Calculated properties

crystal; symmetry; method; result; expt.
Ag; -; PET-MAD-S 1.6 (machine-learned potential); "shear modulus (Hill average) 30.06 GPa; Young's modulus (Hill average) 80.57 GPa; elastic constant C11 107.1 GPa; elastic constant C12 72.35 GPa; elastic constant C44 43.40 GPa"; shear modulus = 30 GPa (bulk), Young's modulus = 83 GPa (polycrystal, annealed, commercial purity), C11 = 122.2 GPa, C12 = 93 GPa (cubic, single crystal, 298 K, adiabatic), C44 = 43.7 GPa (single crystal)
EuCdZnP2; P3m1; MACE-MPA-0 (machine-learned potential); "shear modulus (Hill average) 30.56 GPa; Young's modulus (Hill average) 78.68 GPa; elastic constant C11 111.5 GPa; elastic constant C12 40.52 GPa; elastic constant C13 42.02 GPa; elastic constant C33 86.47 GPa"; -
Hf4Ti3C3N4; I4mm; PET-OMat-S (machine-learned potential); "shear modulus (Hill average) 166.8 GPa; Young's modulus (Hill average) 408.4 GPa; elastic constant C11 453.0 GPa; elastic constant C12 152.4 GPa; elastic constant C13 115.8 GPa; elastic constant C33 548.7 GPa"; -
Al3PAs2; P3m1; GFN1-xTB (tight binding); "shear modulus (Hill average) 31.06 GPa; Young's modulus (Hill average) 80.93 GPa; elastic constant C11 117.8 GPa; elastic constant C12 47.94 GPa; elastic constant C13 39.48 GPa; elastic constant C33 125.9 GPa"; -
CoPtCu2Al8; C222; MACE-MPA-0 (machine-learned potential); "shear modulus (Hill average) 46.17 GPa; Young's modulus (Hill average) 124.0 GPa"; -
CsAlSe2; Fd-3m; MACE-MPA-0 (machine-learned potential); "shear modulus (Hill average) 3.90 GPa; Young's modulus (Hill average) 11.17 GPa; elastic constant C11 28.39 GPa; elastic constant C12 27.90 GPa; elastic constant C44 11.84 GPa; Poisson's ratio (Hill average) 0.434"; -
LuSi2NbO8; I-4m2; MACE-MPA-0+D3(BJ) (machine-learned potential); "shear modulus (Hill average) 93.99 GPa; Young's modulus (Hill average) 245.5 GPa; elastic constant C11 388.6 GPa; elastic constant C12 69.95 GPa; elastic constant C13 135.9 GPa; elastic constant C33 459.4 GPa"; -
MgY2GeS6; P-6m2; PET-MAD-S 1.6 (machine-learned potential); "shear modulus (Hill average) 13.79 GPa; Young's modulus (Hill average) 38.54 GPa; elastic constant C11 86.44 GPa; elastic constant C12 67.66 GPa; elastic constant C13 47.26 GPa; elastic constant C33 74.68 GPa"; -
YGaN2; P4/mmm; MACE-MPA-0 (machine-learned potential); "shear modulus (Hill average) 87.16 GPa; Young's modulus (Hill average) 220.8 GPa; elastic constant C11 309.6 GPa; elastic constant C12 66.60 GPa; elastic constant C13 99.28 GPa; elastic constant C33 271.4 GPa"; -
Sn2GeSi; P3m1; PET-MAD-S 1.6 (machine-learned potential); "shear modulus (Hill average) 28.65 GPa; Young's modulus (Hill average) 73.19 GPa; elastic constant C11 96.36 GPa; elastic constant C12 41.07 GPa; elastic constant C13 25.81 GPa; elastic constant C33 114.6 GPa"; -
IrAgCu2; Pmm2; PET-OMat-S (machine-learned potential); "shear modulus (Hill average) 50.30 GPa; Young's modulus (Hill average) 135.8 GPa; Poisson's ratio (Hill average) 0.350; longitudinal speed of sound in a polycrystal 4.180 km/s; transverse speed of sound in a polycrystal 2.009 km/s; elastic Debye temperature 277.5 K"; -
Mn2SiWO7; Cm; PET-OMat-S (machine-learned potential); "shear modulus (Hill average) 40.13 GPa; Young's modulus (Hill average) 105.7 GPa; Poisson's ratio (Hill average) 0.317; longitudinal speed of sound in a polycrystal 5.547 km/s; transverse speed of sound in a polycrystal 2.870 km/s; elastic Debye temperature 402.3 K"; -
In2SeS; Pmn21; MACE-MPA-0 (machine-learned potential); "shear modulus (Hill average) 11.30 GPa; Young's modulus (Hill average) 28.59 GPa; Poisson's ratio (Hill average) 0.266; longitudinal speed of sound in a polycrystal 2.601 km/s; transverse speed of sound in a polycrystal 1.470 km/s; elastic Debye temperature 162.1 K"; -
Ga3PAsSb; P3m1; DFT (r2SCAN); "shear modulus (Hill average) 42.47 GPa; Young's modulus (Hill average) 105.2 GPa; elastic constant C11 128.0 GPa; elastic constant C12 39.98 GPa; elastic constant C13 31.30 GPa; elastic constant C33 142.5 GPa"; -
Hf5SiN8; F-43m; PET-OMAD-S (machine-learned potential); "shear modulus (Hill average) 106.2 GPa; Young's modulus (Hill average) 275.7 GPa; elastic constant C11 356.3 GPa; elastic constant C12 163.4 GPa; elastic constant C44 113.2 GPa; Poisson's ratio (Hill average) 0.298"; -
RuCu3; R-3m; PET-OMat-S (machine-learned potential); "shear modulus (Hill average) 68.79 GPa; Young's modulus (Hill average) 181.7 GPa; elastic constant C11 295.5 GPa; elastic constant C12 133.7 GPa; elastic constant C13 97.83 GPa; elastic constant C33 276.2 GPa"; -